DFT results

As measured, AlP (F-43m) has a band gap of 2.45 eV (300 K, indirect absorption edge). DFT (LDA) gives zincblende AlP a calculated VBM–CBM gap of 1.43 eV.
DFT (LDA) gives cubic Zr3NbC4 (zirconium niobium carbide) (space group Pm-3m) (remark: doubtful) a density of states within about 0.4 eV of the Fermi energy of 0.240 states/eV per atom.
DFT-PBEsol predicts that AuCd (space group P63/mmc) (on the lattice of AuSn) has a mean NN distance of 2.816 Å and an average Cd-site bond length (6 nearest neighbors) of 2.861 Å.
DFT-PBEsol predicts that B2 TiRu (space group Pm-3m) (+1% biaxial strain in the (001) plane, other dimensions held) has a ρ_ab (phonon-limited, 300 K) of 5.564 uOhm cm, a 300 K lattice-scattering resistivity along c of 5.522 uOhm cm, a total EPC strength λ of 0.141 and a mean free path l_e of conduction electrons at room temperature of 32.92 nm.